Benchmark for C54 TiSi2 (Fddd)

Longitudinal speed of sound
- calculated, DFT (PBEsol): 8.668 km/s
- calculated, PET-OMat-S (machine-learned potential): 8.198 km/s
- calculated, DFT (r2SCAN): 8.69 km/s
- calculated, PET-OMAD-S (machine-learned potential): 8.099 km/s
- experiment: 8.63 km/s (at room temperature, from the elastic constants, on a single crystal)
- experiment: 8.629 km/s (single crystal, Hill average of Nakamura's measured single-crystal elastic constants)

Young's modulus
- calculated, OFR2: 279 GPa
- calculated, DFT (PBE): 266 GPa
- calculated, PBE+D3: 296 GPa
- calculated, BEEF-vdW: 274 GPa
- calculated, DFT (r2SCAN): 288 GPa
- calculated, r2SCAN+D3: 302 GPa
- calculated, RPBE: 256 GPa
- calculated, PET-OMat-S (machine-learned potential): 248.8 GPa
- calculated, LAK: 294 GPa
- calculated, optB88-vdW: 251 GPa
- calculated, revPBE+D3: 315 GPa
- calculated, SCAN: 283 GPa
- calculated, DFT (PBEsol): 286.1 GPa
- calculated, DFT-LDA: 296 GPa
- experiment: 278.1 GPa (single crystal, Hill average of Nakamura's measured elastic constants)
- experiment: 258.9 GPa (293 K)
- experiment: 255.6 GPa (ceramic, 293 K, hot pressed, grain size 20-30 um)
- experiment: 265 GPa

Shear modulus
- calculated, PBE+D3: 125 GPa
- calculated, DFT (PBE): 112 GPa
- calculated, r2SCAN+rVV10: 124 GPa
- calculated, DFT (r2SCAN): 122 GPa
- calculated, vdW-DF-cx: 116 GPa
- calculated, vdW-DF2: 91.9 GPa
- calculated, SCAN: 119 GPa
- calculated, AM05: 123 GPa
- calculated, r2SCAN+D3: 128 GPa
- calculated, DFT (PBEsol): 120.4 GPa
- calculated, DFT-LDA: 124 GPa
- calculated, revTPSS: 123 GPa
- calculated, vdW-DF3-opt2: 114 GPa
- calculated, revPBE+D3: 133 GPa
- experiment: 116.9 GPa (single crystal, Hill average of Nakamura's measured elastic constants)

Thermal expansion at 300 K
- calculated, DFT (PBEsol): 8.883 10⁻⁶/K
- calculated, PET-OMAD-S (machine-learned potential): 10.41 10⁻⁶/K
- calculated, DFT (r2SCAN): 9.6 10⁻⁶/K
- experiment: 10.4 10⁻⁶/K (orthorhombic)
- experiment: 10.5 10⁻⁶/K (293 to 1343 K)

Resistivity at 300 K
- calculated, DFT (PBEsol): 10.81 μΩ cm
- calculated, DFT (r2SCAN): 11.16 μΩ cm
- calculated, phonons alone in r2SCAN, at 300 K: 11.13 μΩ cm
- experiment: 15 μΩ cm (C54, approximate)
- experiment: 16.7 μΩ cm
- experiment: 17 μΩ cm

Debye temperature
- calculated, DFT (r2SCAN): 741 K
- calculated, PET-OMat-S (machine-learned potential): 687.5 K
- calculated, DFT (PBEsol): 735 K
- calculated, PET-OMAD-S (machine-learned potential): 677 K
- experiment: 727 K (single crystal, from elastic constants, Hill average of Nakamura's measured single-crystal elastic constants)

Density
- calculated, DFT (r2SCAN): 4.12 g/cm³
- calculated, revTPSS: 4.18 g/cm³
- calculated, DFT-LDA: 4.248 g/cm³
- calculated, DFT (PBE): 4.064 g/cm³
- calculated, rev-vdW-DF2: 4.08 g/cm³
- calculated, DFT (PBEsol): 4.175 g/cm³
- experiment: 3.9 g/cm³ (orthorhombic)
- experiment: 4.13 g/cm³ (orthorhombic, X-ray density)

Volume
- calculated, SevenNet-l3i5 (machine-learned potential): 14.17 Å³/atom
- calculated, DFT (PBE): 14.17 Å³/atom
- calculated, vdW-DF2: 15.09 Å³/atom
- calculated, hybrid DFT (HSE06): 13.87 Å³/atom
- calculated, PET-OMat-S (machine-learned potential): 14.14 Å³/atom
- calculated, HSEsol: 13.61 Å³/atom
- calculated, r2SCAN+D4: 13.82 Å³/atom
- calculated, DFT (PBEsol): 13.79 Å³/atom
- calculated, SOGGA: 13.65 Å³/atom
- calculated, r2SCAN+SOC: 13.96 Å³/atom
- calculated, PBE0: 13.81 Å³/atom
- calculated, MS-B86bl: 14.09 Å³/atom
- calculated, DFT (r2SCAN): 13.97 Å³/atom
- calculated, PET-OMATPES (a learned potential that was trained on r2SCAN), at its own relaxed structure and not DFT's: 13.99 Å³/atom
- experiment: 14.14 Å³/atom (diffraction)

Band gap
- calculated, optB86b-vdW: 0.00 eV
- calculated, optPBE-vdW: 0.00 eV
- calculated, revPBE: 0.00 eV
- calculated, DFT (PBE): 0.00 eV
- calculated, vdW-DF-cx: 0.00 eV
- calculated, DFT-LDA: 0.00 eV
- calculated, OFR2: 0.00 eV
- calculated, r2SCAN+SOC: 0.00 eV
- calculated, rMS-RPBEl: 0.00 eV
- calculated, DFT (r2SCAN): 0.00 eV
- calculated, DFT (PBEsol): 0.00 eV
- calculated, LDA (VWN): 0.00 eV
- calculated, LAK: 0.00 eV
- calculated, AM05: 0.00 eV
- experiment: 0 eV (a metal, no gap)